DFT-PBEsol gives Mg2SiO4 (#36) (+2.4% (001) biaxial strain, out-of-plane dimension fixed) (remark: without LO-TO splitting) a maximum zone-center phonon frequency (no LO-TO splitting) of 854 1/cm. As measured, unstrained Mg2SiO4 (Fd-3m) has a highest zone-centre phonon of 834 cm⁻¹ (Raman). hybrid DFT (HSE06) predicts that ZrNiCuSi2 (#119) (uniaxial strain ∥ [100]: -2.4%) has a computed band gap of 0.00 eV. DFT-PBEsol gives Sr5MgS6 (#12) a minimum optical phonon frequency ω_min at the Γ point (imaginary modes negative) of 96.40 1/cm, an average high-frequency dielectric constant of 5.025 and a long-wavelength refractive index n∞ averaged over polarisation directions of 2.242. DFT (r2SCAN) gives RuPtO4 (#65) ((001) biaxial strain, ε = +1.2%) a lattice parameter a of 6.459 Å, a cell parameter along the b axis of 6.469 Å, a cell length c of 3.108 Å, a mass density of 9.211 g/cc, a ⟨dNN⟩ of 1.974 Å and a shortest center-to-vertex distance in the Ru coordination polyhedron of 1.958 Å.